Simulation summary

HfCrSi(010) slab [#62], 3.4 Å thick film; r2SCAN+rVV10 (remark: doubtful: it includes the strain energy of another functional's geometry); surface energy 2.67 J/m²
CrVP2O8F2 [P-1], neutral Cr interstitial, 28-atom cell; AK13; net spin moment of the cell 12 μB; largest spin moment on one atom 2.996 μB
InGaNAs [Cm], (010) surface, 5.5 Å film; rev-vdW-DF2; electron affinity 4.60 eV
Rb₃K₂AgSb₂ [#166]; HSE03; calculated widest gap near the Fermi level 1.210 eV; calculated gap between filled and empty levels 1.210 eV
scandium monoselenide [#187]; PET-MAD-S 1.6 (machine-learned potential); energy of formation -1.82 eV per atom
Co2WSiGe [Cmcm]; PBEsol; energy of formation 0.00 eV per atom
Sn₂ZnO₃ [#31], V_{O}⁰ defect (next to 2 Sn and 1 Zn), supercell size: 24 atoms, reference: pure elements; rVV10; defect formation energy 3.43 eV
LiZnCl₃ [#12], 2D slab, 1L; vdW-DF-cx; cleavage energy 0.28 J/m²
Fr2PtI6, (111) film, about 13 Å thick (on the ordered crystal's own axes), with Cs for the outermost Fr; HSE06; ionization potential 6.04 eV
CdZn₇SeTe₇ [#6], V_{Te}⁰ defect (site 1 of 7), 32-site supercell; r2SCAN; mean outward shift of the defect site's first shell of neighbours -0.256 Å; largest shift of a host atom 1.020 Å
InAlAsSb [Cm]; rSCAN; calculated widest gap near the Fermi level 0.388 eV; calculated gap between filled and empty levels 0.388 eV
CaMgAuIn, thin film exposing the (110) face, thickness: approx. 12 Å, indexing: ordered cell, substitution: Cd for outermost In; HSE06; work function 3.78 eV
WMo₂VTe₈ [#187]; r2SCAN+rVV10; calculated gap between filled and empty levels 0.077 eV
Hf2TaSe4Te2 [P3m1], neutral Se vacancy (site 2 of 4), 36-atom cell, from the pure elements; SCAN+rVV10 (remark: doubtful: it includes the strain energy of another functional's geometry); defect formation energy 4.23 eV
ScMnGe(101̄0) slab [#189], 16.9 Å thick film; PBEsol+DMFT; largest lasting moment of a d shell in the paramagnet 3.178 μB; largest instantaneous moment of a d shell 3.409 μB
Ba₂SnTe₃ [#164]; MACE-MPA-0 (machine-learned potential); energy of formation -1.26 eV per atom
half-Heusler LuPtSb [F-43m], (110) surface, 11.4 Å film; HSE06; calculated smallest direct gap 0.230 eV
ZrTiSe₄ [#10], W_{Ti} defect, substituted fraction x = 1/4; HSE06; density of states within about 0.4 eV of the Fermi level 0.278 states/eV per atom
YIrSi [#62]; vdW-DF3-opt1; density of states within about 0.4 eV of the Fermi level 0.450 states/eV per atom
YCuBC [P4/nmm], (100) surface, 7.1 Å film; HISS (remark: doubtful: it includes the strain energy of another functional's geometry); surface energy 2.05 J/m²
Ta₂WMo₅N₈ [#156], P_{N} defect (site 3 of 8), doped with 4.17% phosphorus; HSE06; density of states within about 0.4 eV of the Fermi level 0.293 states/eV per atom
CsPb₂Cl₅ [#71]; HSE06; volume 31.9 Å³ per atom [observed: CsPb2Cl5 (I4/mcm): volume 30.19 Å³/atom (223 K, diffraction)]
Sr₃NbAl₂O₉ [#164], Sr_{Al}⁰ defect, 45-site supercell; PBEsol; density of states within about 0.4 eV of the Fermi level 0.370 states/eV per atom
Ti₃WAl₂ [#123], Heᵢ⁰ defect, supercell size: 24 atoms, reference: pure elements; r2SCAN; defect formation energy 3.58 eV